[r²SCAN] Ti4AgCu3Al4 in Amm2, No. 38, neutral Al_{Ti} (next to 1 Ag, 5 Al, 6 Cu and 4 Ti), 36-atom simulation cell (remark: doubtful): net spin moment of the cell = 13.65 μB
[r²SCAN] TiMoN in P4/nmm, No. 129, neutral V_{Ti}, pure-element reservoirs, 24-atom supercell: formation energy = 4.19 eV
[r²SCAN+D3(BJ)] Na2H6PtO6 in P-3: volume = 8.7 Å³ per atom [experimental value: volume = 9.33 Å³/atom (diffraction)]
[HSE] Cu5P2 in Ibam, No. 72 (remark: doubtful: it includes the strain energy of another functional's geometry): formation energy = -0.08 eV per atom
[GGA-PBEsol] LuSF in R-3m, No. 166: volume = 17.9 Å³ per atom [experimental value: volume = 18.72 Å³/atom (diffraction)]
[GGA-PBEsol] HoAu2 in I4/mmm, (001) surface, 9.0 Å film (remark: doubtful): mean distance to the nearest neighbour = 2.972 Å
[GGA-PBEsol] germanium monoxide, two-dimensional structure: ionization potential = 5.72 eV
[r²SCAN] B20 nickel monosilicide, Pb_{Ni}, Pb doping level: 6.25%: density of states within about 0.4 eV of the Fermi level = 0.322 states/eV per atom